YNbO$_{4}$ [#13] by SOGGA -> average volume per atom 11.9 Å³/atom [measured: YNbO4 (C2/c): volume 12.22 Å³/atom (diffraction)]